Melting point, by material and method

rock-salt LiBr (Fm-3m)
- calculated, r2SCAN: 700.2 K
- lab: 823 K
- lab: 825 K (cubic)
- lab: 547 °C, or 820 K (cubic)
- lab: 822 K

rock-salt MgS (Fm-3m)
- calculated, r2SCAN: 2080 K
- lab: 2226 °C, or 2499 K
- lab: 2227 °C, or 2500 K (cubic)

hcp Ru
- calculated, PBEsol: 2700 K
- calculated, r2SCAN: 2471 K
- lab: 2310 °C, or 2583 K (cph)
- lab: 2607 K (CRC Handbook value)
- lab: 2593 K

pyrochlore Gd2Hf2O7
- calculated, PET-OMat corrected by r²SCAN, by thermodynamic integration: 2460 K
- lab: 2440 °C, or 2713 K (pyrochlore, congruent)

Ta (Im-3m)
- calculated, PBEsol: 3007 K
- lab: 3269 K (commercially pure)
- lab: 3287 K (bcc (A2))
- lab: 3270 K (bcc)
- lab: 3250 K (99.9% purity)

NaFeO2 (P41212)
- calculated, PET-OMat, by thermodynamic integration, by a universal potential: 1318 K
- lab: 1620 K (γ)
- lab: 1623 K (tetragonal)

β-WB (Cmcm)
- calculated, r2SCAN: 2697 K
- lab: 2800 °C, or 3073 K (β, congruent, approximate)
- lab: 2665 °C, or 2938 K (β, orthorhombic)
- lab: 2928 K

chalcopyrite-type ZnGeP2
- calculated, PBEsol: 1032 K
- lab: 1025 °C, or 1298 K (chalcopyrite)
- lab: 1027 °C, or 1300 K (chalcopyrite)
- lab: 1295 K

CaSn (Cmcm)
- calculated, PBEsol: 1177 K
- calculated, r2SCAN: 1318 K
- lab: 987 °C, or 1260 K (incongruent)
- lab: 1283 K

cubic SnTe
- calculated, PBEsol: 959.5 K
- calculated, r2SCAN: 957.4 K
- lab: 1080 K (halite, maximum melting point)
- lab: 806 °C, or 1079 K
- lab: 800 °C, or 1073 K (NaCl type)

wurtzite ZnSe (P63mc)
- calculated, r2SCAN: 1628 K
- lab: 1793 K (wurtzite)
- lab: 1799 K
- lab: 1515 °C, or 1788 K (hexagonal)
- lab: 1798 K (compiled value)

cubic Laves phase MgCu2
- calculated, PBEsol: 1167 K
- lab: 800 °C, or 1073 K (cooling curves)
- lab: 1070 K